DFT results

Calculations on AuAlZn (P4/mmm) (2 + 2 superlattice) with r2SCAN meta-GGA yield a density of electronic states g(E) within roughly 0.4 eV on either side of the Fermi level of 0.318 states/eV per atom.

Calculations on IrIn4 (Fmmm) with HSE06 hybrid DFT yield a computed VBM–CBM gap of 0.00 eV.

Calculations on Al3CuScTi (#156) (superlattice with 1/1 periodicity) with HSE06 hybrid DFT yield a computed VBM–CBM gap of 0.00 eV.

Calculations on Nb4S3Se3 (#6) (superlattice with 1/1 periodicity) with PET-MAD-S 1.6 (machine-learned potential) yield a θ_D from the mean sound velocity of 315.7 K.

Calculations on PPd2SiY (#107) with HSE06 hybrid DFT yield a computed VBM–CBM gap of 0.00 eV.

With MACE-MPA-0 (machine-learned potential), we obtain for CoCr3Nb2 (#166) a G_VRH of 72.51 GPa, a Hill-averaged Young's modulus of 193.2 GPa, a single-crystal elastic constant C11 of 290.9 GPa, a single-crystal elastic constant C12 of 150.3 GPa, a single-crystal elastic constant C13 of 136.4 GPa and a single-crystal elastic constant C33 of 298.5 GPa.

Calculations on CdHgMg4S2SeTe3 (#8) (superlattice with 1/1 periodicity) with GLLB-SC yield a harmonic average of the effective mass of holes over crystal directions of 0.342 mₑ.

With r2SCAN meta-GGA, we obtain for ZrTiMn4 (F-43m) (remark: doubtful) a volume per atom of 14.0 Å3/atom.

With HSE06 hybrid DFT, we obtain for KNaNb2O6 (#123) (superlattice with 1/1 periodicity) an E_form of -2.63 eV per atom.

Calculations on cubic Laves phase Co2Nb with HSE06 hybrid DFT yield a density of electronic states g(E) within roughly 0.4 eV on either side of the Fermi level of 0.842 states/eV per atom.

With DFT (PBEsol), we obtain for CeCuOS (#129) a lattice parameter a of 3.837 angstrom, a c of 8.324 angstrom, a ρ_calc of 6.822 g/cm3, a mean nearest-neighbour distance of 2.339 angstrom and a Cu–neighbour distance averaged over the 4 closest atoms of 2.375 angstrom. Experimentally, CeCuOS (P4/nmm) has a = 3.923, c = 8.348 Å (diffraction).

With r2SCAN meta-GGA, we obtain for hexagonal close-packed Y a computed VBM–CBM gap of 0.00 eV. In experiments on Y (P63/mmc), the band gap is 0 eV (α, a metal, no gap).

Calculations on Ba2PtCuBi2 (P-6m2) with DFT-LDA yield a density of electronic states g(E) within roughly 0.4 eV on either side of the Fermi level of 0.499 states/eV per atom.

Calculations on Eu4As2O (I4/mmm) with PBEsol+SOC yield a density of electronic states g(E) within roughly 0.4 eV on either side of the Fermi level of 2.196 states/eV per atom, a highest spin magnetic moment among all atomic sites of 6.607 μ_B and a largest single-atom μ_orb (magnitude) of 0.301 μ_B.

Calculations on Pd3S (#63) with DFT (PBEsol) yield a computed VBM–CBM gap of 0.00 eV.

With DFT (PBEsol), we obtain for As4CdZn (#22) (superlattice with 1/1 periodicity) a harmonic average of the effective mass of holes over crystal directions of 0.198 mₑ, a G_VRH of 24.50 GPa, a Hill-averaged Young's modulus of 63.15 GPa, a highest Γ-point phonon frequency of the simulation cell of 256.1 1/cm, a Hill-averaged Poisson ratio of 0.289 and a polycrystalline longitudinal sound velocity of 3.765 km s⁻¹.

Calculations on Pb3Se2SnTe2 (#8) with DFT (PBEsol) (remark: doubtful: the gap is so narrow that the bands may be inverted) yield an average electron effective mass of 0.10 mₑ.

With r2SCAN meta-GGA, we obtain for W (Im-3m) a lattice parameter a of 3.169 angstrom, a ρ_calc of 19.18 g/cm3, a mean nearest-neighbour distance of 2.744 angstrom and a W–neighbour distance averaged over the 8 closest atoms of 2.744 angstrom. Measurements on W (Im-3m) find a = 3.158 Å (bcc, 298 K) and a density of 19.3 g/cm³ (bulk).

With DFT (PBEsol), we obtain for Al2PBi (R-3m) a density of electronic states g(E) within roughly 0.4 eV on either side of the Fermi level of 0.387 states/eV per atom.

With HSE06 hybrid DFT, we obtain for Ba4AgAuO4F2 (C2/m) (remark: doubtful) an average electron effective mass of 0.88 mₑ.

With MACE-MPA-0 (machine-learned potential), we obtain for Y2Pt2NiPdIn2 (P3m1) (1 + 1 superlattice) a G_VRH of 36.96 GPa, a Hill-averaged Young's modulus of 99.05 GPa, a highest Γ-point phonon frequency of the simulation cell of 162.3 1/cm, a Hill-averaged Poisson ratio of 0.340, a polycrystalline longitudinal sound velocity of 3.920 km s⁻¹ and a speed of sound (shear waves, polycrystal) of 1.930 km s⁻¹.

Calculations on AgCuNi4Pb2 (#25) (superlattice with 1/1 periodicity) with vdW-DF2 yield a density of electronic states g(E) within roughly 0.4 eV on either side of the Fermi level of 0.617 states/eV per atom.

Calculations on CuPt3RhTa (#160) with HSE06 hybrid DFT yield a computed VBM–CBM gap of 0.00 eV.

Calculations on In3Ni2 (#164) with SG4 yield a volume per atom of 17.3 Å3/atom. In experiments on it, the volume is 17.65 Å³/atom (diffraction).

Calculations on HfO4Zr (#6) (superlattice with 1/1 periodicity) with DFT (PBEsol) (remark: doubtful) yield a harmonic average of the effective mass of holes over crystal directions of 3.075 mₑ.

With DFT (PBEsol), we obtain for AgH4Li3S2Se2 (#1) (superlattice with 1/1 periodicity) a harmonic average of the effective mass of holes over crystal directions of 0.759 mₑ and a highest Γ-point phonon frequency of the simulation cell of 2563 1/cm.

Calculations on AlGaRe2Si2 (#11) (superlattice with 2/2 periodicity) with BLYP yield an E_form of -0.17 eV per atom.

With BEEF-vdW, we obtain for ZrHfCrSe (Amm2) (1 + 1 superlattice) a density of electronic states g(E) within roughly 0.4 eV on either side of the Fermi level of 0.733 states/eV per atom.

Calculations on BiMnNi6 (#166) (superlattice with 2/2 periodicity) with DFT (PBEsol) yield a total magnetic moment per atom of 0.61 μB per atom.

With DFT (PBEsol), we obtain for Ba2Ge4InPt2Sn (#99) (superlattice with 2/2 periodicity) an E_form of -0.67 eV per atom.

Calculations on Al5W (#182) with AM05 yield a density of electronic states g(E) within roughly 0.4 eV on either side of the Fermi level of 0.185 states/eV per atom.

With PET-MAD-S 1.6 (machine-learned potential), we obtain for AgHf2MgPd2Zr2 (#99) (superlattice with 3/3 periodicity) a volume per atom of 19.6 Å3/atom.